## wurtzite CdSe (space group P6₃mc), pressure: 0.5 GPa
Stillinger-Weber (force field) results
volume: 27.4 Å^3/atom
observed: CdSe (P63mc) at ambient pressure: volume = 28.05 Å³/atom (diffraction)

## RbLiZnSe₂ (space group I4̄m2)
LDA results
ΔHf: -1.10 eV atom⁻¹

## Y2InCu3O6 (space group C2/m), at 8 GPa
r2SCAN results
unit cell dimension a: 5.849 Å
unit-cell parameter b: 10.13 Å
c-axis lattice parameter: 5.997 Å
density: 5.732 g cm⁻³
mean distance to the closest neighbouring atom: 1.895 Å
minimum first-shell distance around O: 1.790 Å

## V₂W (space group Fmmm)
SevenNet-0 (machine-learned potential) results
volume: 14.2 Å^3/atom

## ordered Si₀.₅Sn₀.₅ (space group P6₃mc)
r2SCAN results
lowest Γ-point phonon frequency excluding acoustic modes (imaginary reported as negative): 30.36 cm-1

## Co₃RuAl₂ (space group P4mm)
LDA results
electronic DOS in a window of about ±0.4 eV centered on the Fermi energy: 1.057 states/eV per atom
spin polarization near the Fermi level: -40.42 %
maximum local spin moment: 1.331 μ_B

## PtAgCu2 (space group P2/m)
PET-OMat-S (machine-learned potential) results
ΔHf: -0.01 eV atom⁻¹

## HgZn₂Te₃ (space group P3m1), +3.6% [11̄00]/[112̄0] shear strain
HSE06 results
mean distance to the closest neighbouring atom: 2.686 Å
minimum first-shell distance around Te: 2.654 Å
longest Te–neighbour distance in the first coordination sphere: 2.812 Å

## ordered Mg₀.₇₅Zn₀.₂₅O (space group P4/mmm), -4.5% strain applied along the [100] axis
HSE06+BSE results
n(589 nm) with excitonic effects: 1.931

## ordered ZrTa₀.₅Nb₀.₅Ge (space group Immm), -3% isotropic strain within the (001) plane
PBEsol results
electronic DOS in a window of about ±0.2 eV centered on the Fermi energy: 0.424 states/eV per atom
strain energy per atom: 37.88 meV atom⁻¹
mean in-plane normal stress in the tension-positive convention: -11.84 GPa

## Ti₃C₂N (space group P3̄m1), +1.6% strain applied along the [11̄00] axis
GFN1-xTB (tight binding) results
lowest Γ-point phonon frequency excluding acoustic modes (imaginary reported as negative): 140.9 cm-1

## Ge3Si5 (space group P-4m2), +3.6% biaxial strain in the (110) plane
rev-vdW-DF2 results
volume: 22.4 Å^3/atom

## NbAuLi (space group Cmme), pressure: 6 GPa
SG4 results
volume: 15.0 Å^3/atom

## ZrNi4Sn (space group F-43m)
PBEsol results
bulk resistivity at room temperature: 84.4 uOhm cm

## Lu₃AuO₆ (space group P1̄)
PBEsol results
remark: without LO-TO splitting
highest optical phonon frequency at Γ: 643 cm-1

## PtNi3Si2 (space group P4mm)
r2SCAN results
bulk resistivity at room temperature: 16.0 uOhm cm